Simulation summary

GaInAs2 (space group P3m1), +1.6% biaxial strain parallel to (10-10) by r²SCAN -> volume per atom 26.2 A^3/atom
CuTiB (space group R3m) by PET-OMat-S (machine-learned potential) -> frequency of the lowest Γ-point optical mode (negative values denote imaginary frequencies) 97.03 cm⁻¹
Tl4Sc2InLuSe8 (space group C2/m), pressurized to 1 GPa by r²SCAN -> calculated electronic band gap 0.00 eV
wolframite nickel tungsten oxide, AFM ↑↓↑↓ by PBEsol -> maximum spin magnetic moment on a single atom 1.451 Bohr magnetons, energy measured from the state obtained with initially parallel spins -17.45 meV per Ni atom; vs experimental value: NiWO4 (P2/c): ordered moment 2.25 μB (for Ni, by neutron diffraction, on a single crystal)
SnTi4C2Se (space group P-6m2), pressurized to 20 GPa by TM -> volume per atom 12.7 A^3/atom
D019 Ir3W, +4.5% shear deformation between [11-20] and [1-100] by mBEEF -> density of electronic states g(E) within roughly 0.2 eV on either side of the Fermi level 0.530 states/eV per atom
CrPtF6 (space group P-1), spins ferromagnetic by PBEsol -> magnetic moment 0.25 μB/atom
PbPdMgLi (space group F-43m) by r²SCAN -> elastic modulus C44 51.21 GPa, Poisson's ratio ν_H in the Hill approximation 0.317, aggregate compressional wave velocity V_P 3.672 km s⁻¹, aggregate shear-wave velocity V_S 1.902 km s⁻¹, Debye temperature (elastic) 242.1 K
FeC4O4 (space group Ibam) by r2SCAN+rVV10 -> volume per atom 13.6 A^3/atom
Cd3ZnTe4 (space group Pm-3m) by LDA -> ΔE_f -0.20 eV atom⁻¹
PbSnFe (space group Ima2), in the RuSnPb lattice by v2-sregTM -> calculated electronic band gap 0.00 eV
NiCa2N2 (space group I4/mmm), +1.2% shear deformation between [001] and [110] by HSE06 -> mean distance to the closest neighbouring atom 2.032 angstrom, min. Ca–1NN distance 2.460 angstrom, longest Ca–neighbour distance in the first coordination sphere 2.527 angstrom
Ni7PtCoFe3 (space group Pmmm) by PBEsol -> bulk modulus B 227 GPa
GaInF6 (space group R-3) by PBEsol -> Hill shear modulus 30.37 GPa, aggregate Young's modulus Y (VRH) 66.80 GPa, elastic modulus C11 58.46 GPa, elastic modulus C12 -11.78 GPa, elastic modulus C13 27.22 GPa
ReMoTiS6 (space group P3m1), pressurized to 2 GPa by HISS -> magnetic moment 0.05 μB/atom
Mg3Zn2S4Se (space group R3m) by r²SCAN -> calculated electronic band gap 2.63 eV